Sr2TiBiO6 (strontium titanium bismuth oxide) (P4/mmm, tetragonal) by GGA-PBE => cell volume per atom 15 Å^3/atom
NbScCS (R3m, rhombohedral) by GGA-PBEsol => cell volume per atom 14 Å^3/atom
GaAl2InPAs3 (Pm, monoclinic), (001) biaxial strain, ε = +0.5% by MS2 => cell volume per atom 24 Å^3/atom
Ga2AsP (P21/m) by GGA-PBE => cell volume per atom 23 Å^3/atom
t-ZrO2, (110) biaxial strain, ε = -0.75% by GGA-PBEsol => cell volume per atom 11 Å^3/atom [lab value: unstrained ZrO2 (P42/nmc): volume 11.13 Å³/atom (diffraction)]
intermetallic FePt3 (P4/mmm, tetragonal), at 1.5 GPa by GGA-PBEsol => cell volume per atom 14 Å^3/atom [lab value: FePt3 (Pm-3m) at ambient pressure: volume 14.42 Å³/atom (diffraction)]
PtCo2NiSi8 (platinum cobalt nickel silicide) (C2/m, monoclinic) by MACE-MPA-0 (machine-learned potential) => cell volume per atom 14 Å^3/atom
Ti2Si2N4SO (Cm, monoclinic) by GGA-PBE => cell volume per atom 13 Å^3/atom
HfZr2SiO8 (I-4, tetragonal) by MACE-MPA-0+D3(BJ) (machine-learned potential) => cell volume per atom 11 Å^3/atom
Y4As2Se3 (P-6m2, hexagonal) by r²SCAN => cell volume per atom 28 Å^3/atom
SrAu2Se4 (strontium gold selenide) (I41/a, tetragonal) by DFT-LDA => cell volume per atom 24 Å^3/atom
Ba2SrSn3O9 (barium strontium tin oxide) (P4/mmm, tetragonal) by GGA-PBE => cell volume per atom 14 Å^3/atom